Ni1 Si2 (space group Fm-3m) by rVV10 => mean atomic volume 13.7 A^3/atom; vs lab value: volume 13.17 Å³/atom (diffraction)
Au1 Ga3 In2 Sb6 (space group P3m1) by PBE+D3(BJ) => density of states N(E) averaged over approximately EF ± 0.4 eV 0.276 states/eV per atom
Fe (space group Fm-3m) by GGA-PBEsol (remark: doubtful) => cell parameter a 3.405 Å, density 9.395 g/cm3, mean nearest-neighbour distance 2.408 Å; vs lab value: a = 3.59 Å (γ, fcc); Fe (α, Im-3m): density 7.87 g/cm³
Al3 Ga2 In1 N6 (space group P3m1) by GGA-PBEsol => direction-averaged hole mass mh (harmonic mean) 0.667 m0
Na1 Nb1 O3 (space group Amm2) by GGA-PBE => CBM effective mass 0.50 m0
Bi2 Br1 Cl1 O4 Sr2 (space group Amm2), -1.5% biaxial strain in the (001) plane by GGA-PBE => mean atomic volume 21.2 A^3/atom
MgCu4Sn (space group F-43m) by LDA => density of states N(E) averaged over approximately EF ± 0.2 eV 0.150 states/eV per atom
As2 B1 Sc1 (space group Amm2) by GGA-PBEsol => cell parameter a 17.75 Å, b-axis lattice constant 5.595 Å, unit-cell parameter c 5.591 Å, density 4.919 g/cm3, mean nearest-neighbour distance 2.147 Å
Cd1 Hg1 Se1 Te1 (space group Pmm2) by GGA-PBE => mean atomic volume 33.4 A^3/atom
cubic BaTiO3 by MACE-MPA-0+D3(BJ) (machine-learned potential) => E − E(P4mm) 4.51 meV per atom
Ba3 O9 Ti2 Zr1 (space group P4mm) by r²SCAN => formation enthalpy -3.50 eV/atom
TiGeO4 (space group P-4m2) by r²SCAN (remark: doubtful: it includes the strain energy of another functional's geometry) => formation enthalpy -2.41 eV/atom
CsPbFBr2 (space group P4/mmm), -0.75% uniaxial strain along [110] by LDA => direction-averaged hole mass mh (harmonic mean) 0.157 m0, strain energy 0.105 meV per atom, stress along the uniaxial loading direction (positive for tension) -0.112 GPa
I2 O6 S1 (space group C2/c), +1.5% shear strain between [010] and [100] by PBE+D3(BJ) => mean nearest-neighbour distance 1.720 Å, distance from iodine to the closest atom in its first coordination shell 1.995 Å, maximum first-shell bond length around iodine 2.018 Å
Al2 N3 Y1 (space group P-3m1), on the lattice of YSc2N3 by PBE+D2 => calculated bandgap 1.08 eV
Cr1 O4 Ta1 (space group Cmmm), -2% biaxial strain in the (001) plane by r²SCAN => net magnetic moment μ 0.50 Bohr magnetons per atom